Simulation summary

Sn₃SSe₅ in P3m1, -4.5% [0001] uniaxial strain, lateral dimensions fixed | PBE+D3(BJ) | computed band gap 0.20 eV; vs measured: unstrained Sn3SSe5 (alloy, P-3m1): optical gap = 1.41 eV (300 K, piezoreflectance)
HfTiN₂ in C2/m | GGA-PBE | near-Fermi-level density of states (DOS, window half-width ≈ 0.2 eV) 0.410 states/eV per atom
baddeleyite-type NbNO in P2₁/c, +3% biaxial strain parallel to (001) | GGA-PBE (remark: doubtful) | electron band mass 0.79 mₑ
rock salt NaCl | GGA-PBE | static εr 6.2; vs measured: static permittivity = 5.62 (293 K, at 2 MHz)